How well do first-principles methods describe Nb2PS10 (P21212)?

Volume
- calculated, r2SCAN+D4: 25.25 Å³/atom
- calculated, r2SCAN+rVV10: 24.88 Å³/atom
- lab: 24.67 Å³/atom (293 K, diffraction)